Calculated properties

Within HSE06, Cd3Zn4Se7 (R3m) is found to have a cell volume per atom of 25.6 Å^3/atom.

Within rVV10, trigonal Hf₃S₂Se₂Te₂ (P3m1) (under biaxial strain of -2.25% in the (0001) plane) is found to have a cell volume per atom of 25.7 Å^3/atom.

In the lab, SrPbO3 (Pnma) shows a volume of 14.54 Å³/atom (diffraction). monoclinic SrPbO₃ (C2/m) was studied in PBEsol, where its cell volume per atom equals 16.3 Å^3/atom.

monoclinic BaTa₂O₆ (C2/m) was studied in vdW-DF2, where its cell volume per atom equals 16.7 Å^3/atom.

Within AM05, SnGeSi6 (R3m) is found to have a cell volume per atom of 22.2 Å^3/atom.

CaAu2In (Fm-3m) was studied in r²SCAN, where its cell volume per atom equals 21.3 Å^3/atom.

rhombohedral Ir₄Cu₃ (R3) (at 5 GPa) was studied in PBEsol, where its cell volume per atom equals 12.8 Å^3/atom.

rhombohedral PbCaS₂ (R3̄m) was studied in r²SCAN, where its cell volume per atom equals 25.0 Å^3/atom.

rhombohedral HgIn₄As₄Se (R3m) was studied in GAM, where its cell volume per atom equals 31.4 Å^3/atom.

hexagonal Sc₃Pb (P6₃/mmc) was studied in PBEsol, where its cell volume per atom equals 22.7 Å^3/atom.

orthorhombic HfIr (Pmma) was studied in vdW-DF3-opt1, where its cell volume per atom equals 17.2 Å^3/atom.

Within PET-OMAD-S (machine-learned potential), tetragonal ZrGaGe₂ (I4/mmm) is found to have a cell volume per atom of 17.1 Å^3/atom.

Within PET-OMAD-S (machine-learned potential), In5GaS8 (I-4) (at 2 GPa) is found to have a cell volume per atom of 22.2 Å^3/atom.

ZrTiPd (P4/nmm) (-1.6% biaxial strain in the (001) plane) was studied in HSE06, where its cell volume per atom equals 17.9 Å^3/atom.

Within r2SCAN+rVV10+SOC, monoclinic Ra₂SrCaBr₈ (C2/m) ([010] axis strained uniaxially by +3%) is found to have a cell volume per atom of 35.9 Å^3/atom.

rhombohedral CsYIn₂Cl₆ (R3) was studied in MS1, where its cell volume per atom equals 37.5 Å^3/atom.